Calculated properties

Task: estimate the DFT-PBEsol result for Ti<sub>2</sub>ZrCa<sub>3</sub>O<sub>9</sub> (space group #164).
Answer: volume per atom 12.3 Å3/atom

Task: estimate the DFT-r2SCAN result for TaCs3Se4 (space group I-42m).
Answer: volume per atom 51.4 Å3/atom

Q: What does DFT-PBEsol give for Zn<sub>2</sub>BaRb<sub>2</sub>S<sub>4</sub> (space group #2) (P-1 ordering, 25% unlike pairs) (remark: doubtful: it relaxed to a cell whose proportions differ from the given one's by over 8%)?
A: The volume per atom is 28.5 Å3/atom.

Task: estimate the WC result for ordered In<sub>0.25</sub>Al<sub>0.75</sub>P (space group #38) (+2% isotropic strain within the (100) plane).
Answer: volume per atom 22.6 Å3/atom

Q: What does DFT-HSE06 give for Zr2TiV6Mn3 (space group Immm) (-1% uniaxial strain along [001])?
A: The volume per atom is 14.0 Å3/atom.

Q: What does r2SCAN+D3(BJ) give for Bi<sub>2</sub>CdS<sub>4</sub> (space group #166) (uniaxially strained by +0.75% along [1-100])?
A: The volume per atom is 24.3 Å3/atom.

Task: estimate the DFT-r2SCAN result for B<sub>7</sub>As<sub>3</sub>Sb<sub>4</sub> (space group #146) (-1.2% isotropic strain within the (0001) plane).
Answer: volume per atom 15.8 Å3/atom

Q: What does SOGGA give for wurtzite-stannite SnHgAg<sub>2</sub>Se<sub>4</sub> (uniaxially strained by +2% along [010])?
A: The volume per atom is 27.1 Å3/atom.
In experiments on unstrained SnHgAg2Se4 (Pmn21), the volume is 27.13 Å³/atom (diffraction).

Q: What does DFT-r2SCAN give for HfOS (space group #198)?
A: The volume per atom is 15.3 Å3/atom.

Task: estimate the DFT-PBEsol result for Cu<sub>2</sub>AgS<sub>2</sub>O<sub>10</sub> (space group #12) (at p = 5 GPa) (remark: doubtful: a label or description may not fit the structure that was computed).
Answer: volume per atom 11.0 Å3/atom

Q: What does DFT-r2SCAN give for LaAsO4 (space group I41/amd)?
A: The volume per atom is 15.0 Å3/atom.

Task: estimate the r2SCAN+rVV10 result for Ge<sub>2</sub>Bi<sub>2</sub>S<sub>2</sub>Te<sub>3</sub> (space group #160) (+1.6% isotropic strain within the (0001) plane).
Answer: volume per atom 28.7 Å3/atom

Task: estimate the DFT-PBEsol result for Ni<sub>4</sub>Y<sub>2</sub>MgSi<sub>3</sub> (space group #115) (+1% isotropic strain within the (110) plane).
Answer: volume per atom 15.3 Å3/atom

Q: What does PET-OMAD-S (machine-learned potential) give for In<sub>4</sub>BN<sub>2</sub>As<sub>3</sub> (space group #160)?
A: The volume per atom is 19.8 Å3/atom.

Task: estimate the DFT-PBEsol result for Ga<sub>3</sub>Co<sub>4</sub>Ge (space group #146).
Answer: volume per atom 12.0 Å3/atom

Q: What does r2SCAN+D3(BJ)-ATM give for C10H8Br2Cl2N2Pd (space group P-1)?
A: The volume per atom is 13.9 Å3/atom.
When it is measured, the volume is 14.00 Å³/atom (150 K, diffraction).